DFT results

Compound & Symmetry & Theory & Volume [Å³ per atom] & observed \\
\hline
Sc4AuSnC2 & P-6m2 & r2SCAN meta-GGA & 17.5 & - \\
Ag2 Ca1 O12 P4 & #125 & r2SCAN meta-GGA & 12.7 & - \\
Ba2 H6 Mn1 O6 & #14 & r2SCAN+U & 11.0 & volume 11.10 Å³/atom (298 K, diffraction) \\
Sc$_2$C (discandium carbide) & #166 & r2SCAN meta-GGA & 17.7 & - \\